Computed values

PtSeTe(11-20) surface in #156, 5.9 Å slab by DFT-LDA -> E_vac − EF 5.3 eV
Co2C (cobalt carbide) in #58 by DFT-LDA -> cell parameter a 4.255 angstrom, b 4.287 angstrom, c-axis lattice parameter 2.828 angstrom; vs experimental value: a = 4.371, b = 4.447, c = 2.897 Å (diffraction, on the paper's own axes)
Zr3TaC4 (zirconium tantalum carbide) in #221 by RPBE -> mean density of states in a window of roughly ±0.4 eV centred on EF 0.213 states/eV per atom
Y2Sc3AlN6 (yttrium scandium aluminum nitride) in #12, (010)-oriented surface, 4.9 Å slab by r²SCAN -> conduction band minimum below the vacuum level 2.7 eV
S3SeSn2 in #8, sheet, 1L by r2SCAN+D3(BJ)-ATM (remark: doubtful) -> conduction band minimum below the vacuum level 5.1 eV
ZrSnS4 in P2/m, sheet, 1 layer by r2SCANh -> conduction band minimum below the vacuum level 6.1 eV
As2B5N3 in #160, point defect Sn_As (site 2 of 2), with 16.7% tin by GFN1-xTB (tight binding) -> mean density of states in a window of roughly ±0.4 eV centred on EF 0.047 states/eV per atom
Al5AsIn2P6 in #8 by HSE06@PBE -> computed band gap Eg 2.2 eV
2H-CSi in #186, point defect B_C, site fraction 1/18 by SCAN -> computed maximum bandgap in the neighbourhood of the Fermi energy 2.295 eV, computed highest occupied to lowest unoccupied eigenvalue gap 0.000 eV; vs experimental value: undoped CSi (2H, P63mc): band gap 3.3 eV
SnGe3 in P3m1, neutral Sn-on-Ge antisite (site 5 of 6), 32-atom cell by vdW-DF-cx (remark: doubtful) -> mean density of states in a window of roughly ±0.4 eV centred on EF 0.125 states/eV per atom
η-AuSn4 in #68 by optB88-vdW (remark: doubtful: it includes the strain energy of another functional's geometry) -> formation energy from the elements -0.1 eV per atom; vs experimental value: AuSn4 (phase not stated): formation enthalpy -0.0802 eV/atom (298.15 K)
ScCuSi (scandium copper silicide) in #189, (10-10)-oriented surface, 21.9 Å slab by r²SCAN -> E_vac − EF 3.1 eV
WC-type MoN in P-6m2, (11-20) surface, 5.7 Å film by GGA-PBEsol -> average nearest-neighbor distance 2.072 angstrom, separation of the film's two opposite outermost atomic planes 4.115 angstrom, closest atom–atom distance 2.042 angstrom
FeB-type HfSi(001) surface in #62, 10.4 Å slab by GGA-PBEsol -> E_vac − EF 4.1 eV
In2GaTe3 (indium gallium telluride) in #71, (100)-oriented surface, 4.3 Å slab by MACE-MPA-0 (machine-learned potential) -> specific surface energy 0.2 J/m^2
ZnGe2O5 in Cmcm by rigid-ion Morse (force field) -> Hill shear modulus 89.57 GPa, Young's modulus (Voigt–Reuss–Hill average) 232.4 GPa, largest normal-mode wavenumber at the simulation cell's Brillouin-zone center 942.5 cm⁻¹, Hill-averaged Poisson ratio 0.298, polycrystalline P-wave velocity 7.401 km s⁻¹, aggregate shear-wave velocity VS 3.973 km s⁻¹